First-principles data

Nb₂InS₄ (Imm2, orthorhombic) by r²SCAN+rVV10 => bulk modulus K 50 GPa
ordered Ga₀.₁₂₅Al₀.₈₇₅N (Cm, monoclinic) by HSE06 with spin-orbit coupling where it matters, over all directions => electron effective mass m* 0.31 m0
BiAuBa₂ (Fm3̄m, cubic) by G0W0 from r²SCAN (with r²SCAN's spin-orbit coupling added) => calculated lowest direct G₀W₀ quasiparticle gap including SOC 1.06 eV, lowest direct bandgap relative to the fundamental bandgap (one-shot GW with spin-orbit interaction) 0.29 eV
MgBi₂S₄ (Fd3̄m, cubic) by HSE06 => calculated Eg (direct) 2.87 eV, calculated Eg (with SOC) 1.78 eV
Ga₂SrAs₂ (P2/m, monoclinic) by r²SCAN+rVV10 => formation energy -0.8 eV/atom
Pt3Ge2 (Pnma), (101) surface by r2SCAN => γ_surf 1.1 J m⁻²
(101)-oriented InNi₂Ti₂ surface (P4₂/mnm, tetragonal), spin-restricted by r2SCAN => γ_surf 1.8 J m⁻²
(110)-oriented Ni₃B surface (Pnma, orthorhombic), spin-restricted by r²SCAN+rVV10 => WF 5.3 eV
(111)-oriented ordered TiGe₁.₅Si₀.₅ surface (C222₁, orthorhombic) by r2SCAN => γ_surf 1.4 J m⁻²
Ti2CuN (P63/mmc) by r2SCAN => cell volume per atom 12 Å3/atom
(0001)-oriented VTi₄Ge₃ surface (P3̄1m, trigonal) by r2SCAN (remark: on (0001), with the saddle 0.99 eV below the gas) => Ea(N₂(g) dissociative adsorption, r2SCAN) 0.00 eV
Y15MnGe16O56 (Cm) by r2SCAN (remark: the magnetic order is undecided) => largest atom-resolved magnetic moment 3.24 μB, saturation magnetic polarisation Js 0.05 T
(100)-oriented SnTi₁₅Sr₈Ba₈O₄₈ surface (I4mm, tetragonal) by r2SCAN (remark: may be polar) => γ_surf 1.6 J m⁻²
Zr2TiC3 (P-3m1) by r2SCAN => bulk modulus K 237 GPa
BaSiN₂ (Cmce, orthorhombic) by G0W0 from r²SCAN => calculated G₀W₀ quasiparticle band gap 4.62 eV [observed: optical gap 4.1 eV (roughly, at an unstated temperature)]
Al₅Ni₂Ho (Immm, orthorhombic) by r2SCAN => shear elastic modulus 68 GPa, elastic modulus 169 GPa